{"compound": "CdCl2-type cadmium bromide", "system": "2D slab, 1-layer", "method": "HSEsol", "electron affinity χ [eV]": 3.62}
{"compound": "Na₃Cl₂Br", "space_group": "P6̄m2", "system": "(112̄0) facet, 4.0 Å thick film", "method": "DFT-HSE06", "electron affinity χ [eV]": 1.92}
{"compound": "SnSiO4", "space_group": "P-421m", "system": "(100) surface, 8.9 Å film", "method": "DFT-PBEsol", "electron affinity χ [eV]": 5.67}
{"compound": "InGaSe₂", "space_group": "P3m1", "system": "2D slab, 1-layer", "method": "PBE+D3", "remark": "doubtful", "electron affinity χ [eV]": 4.25}
{"compound": "AlBNP", "space_group": "P3m1", "system": "(112̄0) facet, 11.1 Å thick film", "method": "MS2", "electron affinity χ [eV]": 3.25}
{"compound": "zinc-blende indium antimonide", "space_group": "F4̄3m", "system": "(110) facet, 13.7 Å thick film", "method": "WC", "electron affinity χ [eV]": 3.94, "lab value": "electron affinity = 4.59 eV (single crystal, (110) face, photoelectric threshold minus gap)"}
{"compound": "MgCdTe₂", "space_group": "I4̄2d", "system": "(110) facet, 9.1 Å thick film", "method": "PBE+D3(BJ)", "electron affinity χ [eV]": 3.55}
{"compound": "CdPdO₂", "space_group": "Pmna", "system": "(110) facet, 7.0 Å thick film", "method": "DFT (LDA)", "electron affinity χ [eV]": 5.27}
{"compound": "ScBiSb₂Te₆", "space_group": "Cm", "system": "2D slab, 1-layer", "method": "rVV10", "remark": "doubtful", "electron affinity χ [eV]": 4.70}
{"compound": "CdSbS₂Cl", "space_group": "Pnma", "system": "(001) facet, 12.8 Å thick film", "method": "MS2", "electron affinity χ [eV]": 4.56}
{"compound": "SrCaTe₂", "space_group": "P4/mmm", "system": "(110) facet, 9.7 Å thick film", "method": "DFT-PBEsol", "electron affinity χ [eV]": 2.83}
{"compound": "MgGeN2", "space_group": "P3m1", "system": "(11-20) surface, 9.6 Å film", "method": "HSE06@PBE", "electron affinity χ [eV]": 3.66}
{"compound": "orthorhombic chromium(II) iodide", "system": "2D slab, N = 2 layers", "method": "PBE+D3(BJ)", "electron affinity χ [eV]": 4.31}
{"compound": "CaH₄CdO₄", "space_group": "P2/m", "system": "2D slab, 1-layer", "method": "HSE06@PBE", "electron affinity χ [eV]": 1.46}
{"compound": "Pt₂PBr", "space_group": "R3m", "system": "2D slab, 1-layer", "method": "DFT-PBE", "remark": "doubtful", "electron affinity χ [eV]": 4.78}
{"compound": "quartz-type germanium dioxide", "system": "(0001) facet, 5.6 Å thick film", "method": "DFT (LDA)", "electron affinity χ [eV]": 6.18}
{"compound": "rubidium chloride", "space_group": "Pm3̄m", "system": "(110) facet, 13.7 Å thick film", "method": "LAK", "electron affinity χ [eV]": 0.72, "lab value": "RbCl (Fm-3m): electron affinity = 0.5 eV (film, photoelectric yield with synchrotron radiation)"}
{"compound": "Sc2InN3", "space_group": "Immm", "system": "(001) surface, 19.2 Å film", "method": "WC", "electron affinity χ [eV]": 3.01}
{"compound": "In2SbI", "space_group": "P63mc", "system": "sheet, 1 layer", "method": "DFT (LDA)", "remark": "doubtful", "electron affinity χ [eV]": 4.05}
{"compound": "BaSnF4", "space_group": "P4/nmm", "system": "sheet, 1 layer", "method": "rev-vdW-DF2", "electron affinity χ [eV]": 1.78}
{"compound": "ScAlN₂", "system": "(112̄0) slab, roughly 9 Å in thickness, corresponding to a {110} face of the cubic parent", "method": "PW91", "electron affinity χ [eV]": 2.72}
{"compound": "sodium nitrite", "space_group": "Imm2", "system": "(100) facet, 8.9 Å thick film", "method": "DFT-HSE06", "electron affinity χ [eV]": 2.47}
{"compound": "orthorhombic zinc silicon nitride", "space_group": "Pna2₁", "system": "(100) facet, 7.9 Å thick film", "method": "DFT-PBE", "electron affinity χ [eV]": 3.56}
{"compound": "rutile tin dioxide", "system": "(100) facet, 4.8 Å thick film", "method": "RPBE+D3", "electron affinity χ [eV]": 6.15, "lab value": "SnO2 (P42/mnm): electron affinity = 4.9 eV"}
{"compound": "Sc₂Se₂Te", "space_group": "R3̄m", "system": "2D slab, N = 3 layers", "method": "rev-vdW-DF2", "electron affinity χ [eV]": 4.80}
{"compound": "BiSbTe₂Se", "space_group": "R3m", "system": "2D slab, 1-layer", "method": "LDA+SOC", "remark": "doubtful", "electron affinity χ [eV]": 5.39}
{"compound": "MgZnO₂", "space_group": "C2/m", "system": "(010) facet, 4.6 Å thick film", "method": "DFT (LDA)", "electron affinity χ [eV]": 4.79}
{"compound": "barium disulfide", "space_group": "Cmcm", "system": "(001) facet, 12.0 Å thick film", "method": "DFT-PBEsol", "electron affinity χ [eV]": 3.03}
{"compound": "α-sodium metavanadate", "system": "(001) facet, 8.3 Å thick film", "method": "DFT-PBEsol", "electron affinity χ [eV]": 3.96}
{"compound": "Sb₄Se₃Te₃", "space_group": "Cm", "system": "2D slab, N = 2 layers", "method": "DFT (LDA)", "remark": "doubtful", "electron affinity χ [eV]": 5.02}
{"compound": "3R-molybdenum disulfide", "system": "2D slab, N = 2 layers", "method": "DFT (LDA)", "remark": "doubtful", "electron affinity χ [eV]": 4.42, "lab value": "MoS2 (P63/mmc): electron affinity = 4 eV"}
{"compound": "In₂GaP₂As", "space_group": "Imm2", "system": "(010) facet, 18.4 Å thick film", "method": "DFT-PBE", "electron affinity χ [eV]": 4.12}